Ti3Se2S4 (C2/m, monoclinic) (under an applied pressure of 4 GPa) was studied in HISS (remark: doubtful), where its calculated smallest direct gap equals 1.062 eV.

InGaS3 (P63/mmc, hexagonal) was studied in r²SCAN+D3(BJ), where its calculated smallest direct gap equals 0.433 eV. As measured, InGaS3 (P61) has a band gap of 2.73 eV (imaging spectroscopic ellipsometry).